LiNbO3-type lithium metatantalate | r2SCAN | longitudinal velocity of sound: 5.88 km/s | shear sound velocity: 3.53 km/s | Debye characteristic temperature: 530 K [experiment: longitudinal speed of sound 6.19 km/s, transverse speed of sound 3.6 km/s, Debye temperature 452 K (single crystal, diffraction)]
RbAg2SbS4 (space group P3221), on the r2SCAN+rVV10 structure | r2SCAN with spin-orbit coupling | calculated Eg: 1.1 eV
In1 La4 S9 Sb1 (space group No. 92) | r2SCANh | calculated lowest direct bandgap: 3.27 eV [experiment: optical gap 2.07 eV]
BiPS4 (bismuth tetrathiophosphate) (space group No. 73) | OFR2 | heat of formation: -0.3 eV per atom
γ-disilver tungstate (space group No. 227) | optB86b-vdW | mean atomic volume: 15 A^3/atom
Fe2 O4 Yb1 (space group No. 166) | HSE06+D3 (remark: D3 may have made this false) | mean atomic volume: 12 A^3/atom [experiment: volume 12.33 Å³/atom (diffraction)]
defect chalcopyrite cadmium indium telluride | r2SCANh | mean atomic volume: 36 A^3/atom [experiment: volume 34.10 Å³/atom (diffraction)]
CdCl2-type nickelous iodide | vdW-DF3-opt2 | spin magnetic moment of Ni: 1.18 μ_B [experiment: ordered moment 1.6 μB (for Ni, 4.2 K, neutron diffraction)]
titanite-type CaSi2O5 | PBEsol | elastic modulus C33: 356 GPa | elastic modulus C44: 28.6 GPa | elastic modulus C66: 91.3 GPa
Lu5In3 (space group P63/mcm) | PET-OMATPES (a learned potential that was trained on r2SCAN), at its own relaxed structure and not DFT's | mean atomic volume: 27 A^3/atom
VOCl (vanadium oxymonochloride) (space group No. 59) | B3LYP (remark: it relaxed far from the starting structure) | calculated lowest direct bandgap: 3.29 eV [experiment: band gap 2.1 eV]
Tl4CdI6 (space group P4/mnc), on the r2SCAN+rVV10 structure | GLLB-SC | calculated Eg: 3.2 eV [experiment: band gap 2.8 eV (direct)]